Simulation summary

Crystal & Space group & System & Theory & Result & experiment \\
\hline
scheelite-type CaMoO$_4$ & I4$_1$/a, no. 88 & - & DD-RSH-CAM & calculated largest E$_g$ near the Fermi energy 6.433 eV; calculated energy gap between occupied and unoccupied states 6.433 eV & band gap = 4.76 eV (single crystal, optical absorption edge) \\
CaY$_4$Pt$_5$ & - & (101) film, about 10 Å thick ({510} on the underlying cubic axes), with Ni for the outermost Pt & r2SCAN & E$_{vac}$ − E$_F$ 3.57 eV & - \\
GeSi$_5$ & R3, no. 146 & neutral hydrogen in an interstitial position (H$_\text{i}$), 48-atom cell & r2SCAN & maximum displacement of a host atom from its unrelaxed position 0.450 Å & - \\
Heusler TaCo$_2$Al & - & tantalum-site calcium (Ca$_\text{Ta}$), 1 in 8 & PET-OMat-S (machine-learned potential) & substitution energy 1.23 eV & - \\
LiH$_3$NI & P2$_1$, no. 4 & - & HSE06+D3(BJ) & calculated largest E$_g$ near the Fermi energy 5.253 eV; calculated energy gap between occupied and unoccupied states 5.253 eV & - \\
InAl$_3$P$_3$As & P1, no. 1 & aluminum-site gallium (Ga$_\text{Al}$) (site 2 of 3), 1 in 12 & r2SCAN & substitution energy 0.43 eV & - \\
Mo$_8$P$_5$ & Pm, no. 6 & phosphorus-site antimony (Sb$_\text{P}$) (site 3 of 5), 1 in 10 & PBEsol & substitution energy 2.99 eV & - \\
YB$_4$ & P4/mbm, no. 127 & yttrium-site silver (Ag$_\text{Y}$), 1 in 8 & r2SCAN+SOC & substitution energy 4.88 eV & - \\